With v2-sregTM, we obtain for a (101)-oriented slab of RhAuIn4 (~7 Å slab cut parallel to {111} of the cubic parent structure, with Tl occupying the outermost In sites) a work function of 4.00 eV.
Calculations on a (100)-oriented slab of Zr2Sn (roughly 8 Å in thickness, outermost Sn sites occupied by Pb) with HSE yield a work function of 3.86 eV.
Calculations on neutral V_S in tetragonal Zn6S2Se3Te in P-4m2 (supercell of 24 atoms) with HSE yield a mean outward shift of the defect site's first shell of neighbours of 0.017 Å and a largest shift of a host atom of 0.690 Å.
In the lab, AgGaS2 (I-42d) shows a shear modulus of 19 GPa, a Young's modulus of 52 GPa, a C11 of 87.9 GPa (chalcopyrite, Brillouin scattering), a C12 of 56 GPa (average of published measurements), a C13 of 59.2 GPa (chalcopyrite, Brillouin scattering) and a C33 of 75.8 GPa (chalcopyrite, Brillouin scattering). With LDA, we obtain for tetragonal AgGaS2 a shear modulus (Hill average) of 23.07 GPa, a Young's modulus (Hill average) of 63.10 GPa, an elastic constant C11 of 101.6 GPa, an elastic constant C12 of 72.51 GPa, an elastic constant C13 of 68.50 GPa and an elastic constant C33 of 93.32 GPa.
Calculations on a neutral H vacancy in Li2HOCl in P4mm (40-atom cell) with mTASK yield a net spin moment of the cell of 0.999 μB and a largest spin moment on one atom of 0.766 μB.
Calculations on neutral V_Mn (site 1 of 4) in trigonal TiTa3Mn8 in P3m1 (supercell of 36 atoms) with r²SCAN (remark: doubtful: the cells may be in different spin or electronic states, so their differences needn't come from the stated change) yield a density of states within about 0.4 eV of the Fermi level of 0.862 states/eV per atom, a spin polarisation near the Fermi level of -1.68 %, a net spin moment of the cell of 26.35 μB and a largest spin moment on one atom of 2.882 μB.
Calculations on Pb substituting for Al in Ti2IrPtCu2Al2 in P-4m2 (1 in 8) with HSE yield a substitution energy of 2.00 eV.
With LDA, we obtain for a 2D sheet of tetragonal In2PbF4 in I4/mmm (number of layers: 1) a cleavage energy of 0.49 J/m².
Calculations on the (100) surface of NbMoN in P4/nmm (10.8 Å film) with LDA (remark: doubtful: it includes the strain energy of another functional's geometry) yield a surface energy of 3.43 J/m².
Calculations on neutral H_i in tetragonal ScIrAu2 in P4/mmm (supercell of 32 atoms) with GGA-PBEsol yield a density of states within about 0.4 eV of the Fermi level of 0.205 states/eV per atom.
Calculations on cubic Mo3Sb in Pm-3n with GGA-PBEsol yield a volume of 16.2 Å³ per atom.
Calculations on the (100) surface of BeCd3Te4 in I-42m (15.7 Å film) with r2SCAN+SOC (remark: doubtful: it includes the strain energy of another functional's geometry) yield a surface energy of 0.73 J/m².